Crystal  Symmetry  Case  lab value  Theory  Remark  Result
Zr₂N₂O  I4/mmm, tetragonal  -  -  hybrid DFT (HSE06)  doubtful  hole mass (harmonic mean over directions) 0.713 m_e
CaCu₂Te₂  P3̄m1, trigonal  -  -  DFT (PBEsol)  doubtful: the cell is unstable against strain in DFT  elastic constant C11 91.58 GPa; elastic constant C12 47.55 GPa; elastic constant C13 40.50 GPa; elastic constant C33 90.25 GPa; elastic constant C44 -55.41 GPa
Sc₂InN  R3̄m, rhombohedral  -  -  SevenNet-0 (machine-learned potential)  without LO-TO splitting  highest zone-center phonon 444 cm-1
NbCoMo₄  Cmm2, orthorhombic  (001) biaxial strain, ε = +0.8%  -  PET-MAD-S 1.6 (machine-learned potential)  without LO-TO splitting  highest zone-center phonon 226 cm-1
HfSiO4  I41/amd  +4.5% shear strain between [110] and [001]  unstrained HfSiO4 (amorphous): band gap = 6.0 eV  RS-DDH  -  calculated band gap 7.9 eV
AlB3P4  Cm  +1.6% biaxial strain in the (010) plane  -  DFT (r2SCAN)  -  lattice constant a 11.40 Å; lattice constant b 3.330 Å; lattice constant c 6.015 Å; density 2.702 g/cm³; mean distance to the nearest neighbour 2.033 Å; shortest distance from P to its first shell of neighbours 1.960 Å
PbGaAlSe₄  P4/nbm, tetragonal  -  -  MACE-MPA-0 (machine-learned potential)  -  shear modulus (Hill average) 16.47 GPa; Young's modulus (Hill average) 42.68 GPa; elastic constant C11 45.79 GPa; elastic constant C12 28.74 GPa; elastic constant C13 20.49 GPa; elastic constant C33 89.79 GPa
PbZrP₂O₈  P3̄m1, trigonal  -  -  DFT (PBEsol)  -  bulk modulus 79 GPa
Cu₄SnPbS₆  Cm, monoclinic  -  -  PET-OMat-S (machine-learned potential)  -  lowest optical phonon at the zone centre (negative if imaginary) 44.20 cm⁻¹
TiPt₂Cu  I4/mmm, tetragonal  -  -  EAM (force field)  -  bulk modulus 207 GPa
CaPt₂Sn  P4/mmm, tetragonal  -  -  r²SCAN+SOC  -  density of states within about 0.2 eV of the Fermi level 0.436 states/eV per atom; mean Fermi velocity 6.637 10⁵ m/s
ordered Sr₀.₅Ca₀.₅PbO₃  Pmc2₁, orthorhombic  -  -  hybrid DFT (HSE06)  without LO-TO splitting  highest zone-center phonon 633 cm-1
V₄SiS₈  F4̄3m, cubic  at the lattice parameters of V₄SiSe₈  -  DFT (r2SCAN)  -  density of states within about 0.4 eV of the Fermi level 0.343 states/eV per atom; spin polarisation near the Fermi level -60.70 %; largest spin moment on one atom 1.012 μB
Al₃NPAs  Imm2, orthorhombic  -1% uniaxial strain parallel to [010]  -  DFT (PBEsol)  without LO-TO splitting  highest zone-center phonon 512 cm-1
NiAs-type MgTe  P6₃/mmc, hexagonal  (112̄0) biaxial strain, ε = -1.5%  unstrained MgTe (P63mc): volume = 32.42 Å³/atom (diffraction)  AM05  -  volume 25 Å³/atom
Zr₄ZnGa  I422, tetragonal  -  -  DFT (PBEsol)  -  volume 19 Å³/atom
Sc₂In₂O  R3̄m, rhombohedral  -  -  MACE-MPA-0 (machine-learned potential)  -  elastic constant C44 5.32 GPa; Poisson's ratio (Hill average) 0.365; longitudinal speed of sound in a polycrystal 4.226 km/s; transverse speed of sound in a polycrystal 1.949 km/s; elastic Debye temperature 245.0 K
CaZrN2  R-3m  +1% biaxial strain in the (0001) plane  -  AM05  -  volume 13 Å³/atom
LiVSe₃  Cm, monoclinic  -  -  optB88-vdW  -  transverse speed of sound in a polycrystal 1.465 km/s; elastic Debye temperature 167.3 K
PdCu4Sb  F-43m  at 4 GPa  -  DFT (PBEsol)  without LO-TO splitting  highest zone-center phonon 354 cm-1
Co₄PtAl₅  P4/mmm, tetragonal  -  -  DFT (r2SCAN)  -  lowest optical phonon at the zone centre (negative if imaginary) 62.81 cm⁻¹
Ca₃ZnAl₃In₂  P6̄2m, hexagonal  -  -  TM  -  density of states within about 0.2 eV of the Fermi level 0.404 states/eV per atom
K₂CdSiS₄  I4̄2m, tetragonal  -  -  BEEF-vdW  -  formation energy -1.1 eV/atom
ordered Ga₀.₅Al₁.₅NBi  Cmm2, orthorhombic  at the lattice parameters of GaAl₃N₂Sb₂  -  DFT (PBEsol)  without LO-TO splitting  highest zone-center phonon 778 cm-1